Simulation summary

PET-MAD-S 1.6 (machine-learned potential) run on MgScHf (P3m1, No. 156) finished: elastic modulus C44 = 20.63 GPa, ν_H = 0.312, longitudinal wave velocity of the polycrystalline aggregate = 3.855 km/s, v_t (polycrystal) = 2.016 km/s, elastic Debye temperature θ_D = 234.8 K
r2SCAN meta-GGA run on W2TiSiC4 (P3m1, No. 156), -1% isotropic strain within the (0001) plane finished: a-axis length = 3.171 Å, lattice parameter c = 11.11 Å, ρ_calc = 8.439 g cm⁻³, mean NN distance = 1.954 Å, shortest W–neighbor distance in the first coordination shell = 1.974 Å, distance from W to its farthest first-shell neighbor = 2.053 Å
optB88-vdW run on TiIn (P4/mmm, No. 123), in the unit cell of TiAl finished: density of states N(E) averaged over approximately E_F ± 0.2 eV = 0.708 states/eV per atom, mean magnitude of the group velocity on the Fermi surface = 3.897 10⁵ m/s, intraband plasma frequency ω_p (isotropic average) = 4.564 eV, intraband plasma frequency ω_p (E ∥ ab) = 4.973 eV, c-axis unscreened plasma energy = 3.608 eV, directionally averaged resistivity–mean free path product = 10.60 10⁻¹⁶ Ω m²
DFT (PBEsol) run on SrSnN (P4/nmm, No. 129) finished: ρλ perpendicular to the c-axis = 15.01 10⁻¹⁶ Ω m², product of resistivity and electron mean free path along the c direction = 95.82 10⁻¹⁶ Ω m², ν_H = 0.244, longitudinal wave velocity of the polycrystalline aggregate = 4.563 km/s, v_t (polycrystal) = 2.653 km/s, elastic Debye temperature θ_D = 319.6 K
r2SCAN meta-GGA run on Al4N3As (Cm, No. 8) finished: ρ_calc = 3.588 g cm⁻³, mean NN distance = 1.970 Å, a-axis length = 12.17 Å, length of lattice vector b = 3.329 Å, lattice parameter c = 5.758 Å, β angle of the conventional unit cell = 116.8 deg
vdW-DF3-opt2 run on wurtzite MgTe finished: calculated smallest direct gap = 2.398 eV; vs experimental value: band gap = 3.49 eV (β, wurtzite, direct)
DFT (PBEsol) run on Nb3MoW2Ru3Ni3 (P-1, No. 2) finished: ΔH_f = -0.09 eV atom⁻¹
DFT-LDA run on LiAgIn2Se2S2 (C2, No. 5) (remark: doubtful: it includes the strain energy of another functional's geometry) finished: ΔH_f = -0.66 eV atom⁻¹
r2SCAN meta-GGA run on MgZn2O3 (I-4m2, No. 119), -0.75% isotropic strain within the (110) plane finished: calculated band-gap energy = 1.95 eV; vs experimental value: MgZn2O3 (alloy, P63mc): band gap = 3.99 eV (film, optical transmission)
DFT (PBEsol) run on WRu3Si4 (R3, No. 146), sheared by +0.75% between the [11-20] and [1-100] axes finished: density of states N(E) averaged over approximately E_F ± 0.2 eV = 0.572 states/eV per atom, elastic strain energy = 0.284 meV atom⁻¹, shearing stress = 0.910 GPa
HSE06+D3(BJ) run on BiSbSe2Te (P21/m, No. 11), under 3 GPa finished: calculated smallest direct gap = 0.597 eV; vs experimental value: BiSbSe2Te (tetradymite solid solution, R-3m) at ambient pressure: band gap = 0.3 eV (77 K, scanning tunneling spectroscopy)
WC run on ZrPd2Cd (Fm-3m), on the lattice of ZrPd2In finished: density of states N(E) averaged over approximately E_F ± 0.2 eV = 0.674 states/eV per atom, mean magnitude of the group velocity on the Fermi surface = 4.921 10⁵ m/s
HSE06 hybrid DFT run on InBiO4 (Cmmm, No. 65), +1.5% isotropic strain within the (001) plane finished: calculated smallest direct gap = 0.903 eV, elastic strain energy = 4.398 meV atom⁻¹, mean biaxial stress (tension positive) = 3.508 GPa
optB88-vdW run on TiTa2W3 (Cmm2, No. 35) finished: ΔH_f = -0.01 eV atom⁻¹
DFT (PBEsol) run on HfTaRh6 (P4/mmm, No. 123) finished: volume per atom = 14.5 A^3/atom
r2SCAN meta-GGA run on ZrTiNb2Si2 (P4mm, No. 99) finished: volume per atom = 17.4 A^3/atom
PET-OMat-S (machine-learned potential) run on Y4Au3Li (P4/mmm, No. 123), -2.4% isotropic strain within the (001) plane finished: volume per atom = 23.5 A^3/atom
HSE06 hybrid DFT run on Pt6CuSb (Fm-3m, No. 225) finished: volume per atom = 15.4 A^3/atom
HSE06 hybrid DFT run on Ca2CrSbO6 (C2/m, No. 12) finished: calculated band-gap energy = 3.51 eV
PBEsol0 run on Cl (P21/c, No. 14) finished: calculated band-gap energy = 4.20 eV
DFT (PBEsol) run on Ti5Cr (Cmmm, No. 65) (remark: without LO-TO splitting) finished: highest phonon wavenumber at q = 0 (without LO–TO splitting) = 270 cm⁻¹
DFT (PBEsol) run on CuTeF6 (Fm-3m, No. 225) finished: volume per atom = 16.8 A^3/atom
r2SCAN meta-GGA run on Ge2SiC (Pmm2, No. 25), +3% isotropic strain within the (001) plane (remark: doubtful: the k-mesh, or the interpolation on it, may be too coarse) finished: volume per atom = 16.5 A^3/atom
r2SCAN+D3(BJ) run on Na2LiRhCl6 (R3, No. 146) finished: ΔH_f = -1.63 eV atom⁻¹